First-principles data

Formula & Symmetry & Theory & Remark & Total magnetic moment per atom [Bohr magnetons per atom] & lab value \\
\hline
A15 V3Ga & Pm-3n & MS2 & in its own antiferromagnetic order & 0.00 & - \\
C15 GdPt2 & - & r2SCAN+D3 & - & 2.38 & saturation moment per atom 2.26 μB \\
211 MAX phase Cr2AlC & - & MS2 & in its own antiferromagnetic order & 0.00 & - \\
FeI2 & P-3m1 & PBE0 & in its own antiferromagnetic order & 0.00 & - \\
calcite-type VBO3 & - & r2SCAN0 & - & 0.40 & net moment 0.362 μB/atom (from static magnetisation) \\
Th7Rh3 & P63mc & PBEsol & - & 0.00 & - \\
NaMnF3 & Pnma & RPBE & in its own antiferromagnetic order & 0.00 & - \\
Sc3CrO6 & R-3 & RPBE & in its own antiferromagnetic order & 0.00 & - \\